First-principles data

With r²SCAN, we obtain for Ti2Mn3NiC (space group P4/mmm, No. 123) a volumetric mass density of 6.39 g cm⁻³, a ΔE vs. competing phases of 496 meV atom⁻¹, a cohesion energy of 4.42 eV atom⁻¹ and a DOS at EF of 0.65 per eV per atom.
With r²SCAN, we obtain for beta-palladium monohydride a volumetric mass density of 10.28 g cm⁻³, a ΔE vs. competing phases of 51 meV atom⁻¹ and a DOS at EF of 0.23 per eV per atom.
With GGA-PBEsol, we obtain for RbNaSiO3 (space group Pc, No. 7) a ΔEf of -2.34 eV atom⁻¹.
With r²SCAN, we obtain for vacancy-ordered double perovskite potassium hexabromopalladate an electron effective mass m* of 0.42 m0.
With r²SCAN+rVV10, we obtain for barium monoferrite (BaFe2S4) (space group I4/m, No. 87) a volumetric mass density of 4.02 g cm⁻³ and a cohesion energy of 4.65 eV atom⁻¹.
Calculations on BaZrO3 (barium zirconium oxide) (space group Imma, No. 74) with an optimally tuned hybrid with spin-orbit coupling yield a calculated electronic band gap of 5.24 eV. In the lab, BaZrO3 (cubic perovskite, Pm-3m) shows a band gap of 4.8 eV (powder, UV-visible spectroscopy).
With r²SCAN, we obtain for ScZrBe2C2 (space group P-6m2, No. 187) a volumetric mass density of 4.78 g cm⁻³, a ΔE vs. competing phases of 22 meV atom⁻¹, a cohesion energy of 6.03 eV atom⁻¹ and a DOS at EF of 0.28 per eV per atom.
With r²SCAN, we obtain for Er3Tl (space group Pm-3m, No. 221) a volume of 27.3 Å³/atom.
Calculations on Na2BaMg(CO3)2F2 (space group P-3m1) with HSE yield a calculated electronic band gap of 6.19 eV.
Calculations on CaTiO3 (space group R3c) with r²SCAN yield a maximum phonon frequency ω_max at the Gamma point (no NAC) of 831 1/cm, a wavenumber of the most intense Raman band in the 120–400 cm⁻¹ region of 262 1/cm, a scattering efficiency S of the strongest band at Raman shifts from 120 to 400 cm⁻¹ of 1354.9 10⁻⁹ per cm and steradian, a total Raman scattering efficiency in the 120–400 cm⁻¹ range (excluding LO modes) of 4333.9 10⁻⁹ per cm and steradian and an area of the dominant Raman band in the 120–400 cm⁻¹ window normalised to the whole-spectrum area of 23 %.
With r²SCAN, we obtain for K3MgF5 (space group P4/mmm, No. 123) a ΔEf of -3.29 eV atom⁻¹.
Calculations on UB2O6 (space group C2) with HSE yield a calculated smallest valence-to-conduction band separation at the same k-point of 4.77 eV.
Calculations on CuPt-ordered Ga2AsP with r²SCAN with spin-orbit coupling yield a r²SCAN single-axis weight of the spin polarisation at the bottom of the conduction band of 50 %, an overall proportion of CBM spin polarization along one axis from r2SCAN of 50 % and a ΔE_valley (VBM, r2SCAN) of 0.000 meV.
Calculations on KBaTiTaO6 (space group R3m, No. 160) with r²SCAN yield a calculated smallest valence-to-conduction band separation at the same k-point of 2.61 eV.
Calculations on CsH (space group Cmcm) with r²SCAN yield a net magnetization of 0.00 μB/atom.
Calculations on BaSrNb2O7 (space group Cmc21) with r²SCAN yield a volume of 14.4 Å³/atom.
With r²SCAN+rVV10, we obtain for NbRhSb (space group F-43m, No. 216) a largest site-resolved magnetic moment of 0.68 μB, a saturation magnetic polarisation Js of 0.19 T, an absolute DOS spin polarization at EF of 80 % and an E(lowest non-FM order) − E(FM) of 48 meV per magnetic atom.
Calculations on eta-Cu2In (space group P63/mmc) with r²SCAN yield a net magnetization of 0.00 μB/atom.
Calculations on MgAg7 (space group I4/mmm, No. 139) with r²SCAN yield a volumetric mass density of 9.32 g cm⁻³, a ΔE vs. competing phases of 1 meV atom⁻¹, a cohesion energy of 2.79 eV atom⁻¹ and a DOS at EF of 0.27 per eV per atom.
Calculations on In4Te5 (space group P-3m1) with r²SCAN+rVV10 yield a net magnetization of 0.00 μB/atom.
Calculations on CeB2 (space group P6/mmm, No. 191) with phonons alone in PBEsol, at 300 K yield an electronic mean free path ℓ at T = 300 K of 4.7 nm.
Calculations on LiZn4P3 (space group R-3m) (temperature: 300) with PET-OMAD, anharmonic (SCPH), at 300 K (on a structure that the potential relaxed and DFT didn't) yield an equilibrium volume at 300 K (SCPH, MLIP) of 17.09 Å³/atom.
Calculations on AlNbO3 (space group P-6m2, No. 187) (temperature: 300, grain: 20) with r²SCAN yield a maximum directional lattice thermal conductivity at 300 K from the Boltzmann transport equation with r2SCAN of 50.13 W/m·K, a 300 K lattice thermal conductivity (LTC) in the lowest-κ direction from r2SCAN Boltzmann transport calculations of 27.82 W/m·K, a ratio of largest to smallest principal lattice thermal conductivity at 300 K from the phonon Boltzmann equation at the r²SCAN level of 1.80, an average LTC at 300 K excluding isotope scattering, from r2SCAN Boltzmann transport calculations of 42.74 W/m·K, an average frequency-normalised phonon linewidth at 300 K (Boltzmann transport, r2SCAN) of 1.3 % and a proportion of κL due to wave-like phonon tunnelling at 300 K (Boltzmann equation, r2SCAN) of 0.0 %.
Calculations on SrZnAsF (space group P4/nmm, No. 129) with HSE yield a calculated electronic band gap of 1.51 eV.
Calculations on LiSb2O3I (space group P321, No. 150) with r²SCAN+rVV10 yield a ΔEf of -1.47 eV atom⁻¹.
Calculations on Rb2Th2O5 (space group C2/m, No. 12) with GGA-PBE yield a ΔEf of -2.91 eV atom⁻¹.
With HSE06+D3, we obtain for (C4H5O2N3)(NH3) (space group P1, No. 1) (remark: without LO-TO splitting) a maximum zone-center phonon frequency (no LO-TO splitting) of 3615 1/cm.
Calculations on Ca2HfP2Br2 (space group R-3m, No. 166) with r²SCAN+rVV10 yield a calculated electronic band gap of 0.28 eV.
Calculations on double perovskite Tl2NiMnO6 with HSE yield a calculated electronic band gap of 1.69 eV.
With GGA-PBEsol, we obtain for CaAu5 (space group P6/mmm, No. 191) (wavelength: 633, thickness: 10) a CIE b* of 4, a CIE 1976 a,b chroma of 4, a flat-surface solar absorptance of 33 %, a daylight transmittance at a film thickness of 10 nm of 35 %, a width of the photon-energy range with indefinite permittivity of 0.00 eV and a reflectance contrast between polarisations at 633 nm of 3 points.
Calculations on K3Cu3As2 (space group R-3m, No. 166) with r²SCAN+rVV10 yield a net magnetization of 0.00 μB/atom.
Calculations on KTl2GaF6 (space group Fm-3m, No. 225) with r²SCAN yield a volumetric mass density of 6.20 g cm⁻³ and a cohesion energy of 3.91 eV atom⁻¹.